GGA-PBE run on PtRuGeSi (P21) finished: ΔE_f = -0.39 eV/atom
r²SCAN run on rock-salt GeSe (Fm-3m) finished: mean atomic volume = 22.1 Å3/atom; vs experimental value: GeSe (Pnma): volume = 22.91 Å³/atom (diffraction)